First-principles data

rock-salt lead sulphide by LDA => volume 24.8 Å^3/atom; vs experimental value: volume = 26.06 Å³/atom (250 K, diffraction)
LaCe2Ir9 (No. 160) by PBEsol => volume 17.7 Å^3/atom
Nb3S4 (No. 176) by SevenNet-0 (machine-learned potential) => volume 19.7 Å^3/atom
WMoC (I-4m2) by PBE => volume 12.5 Å^3/atom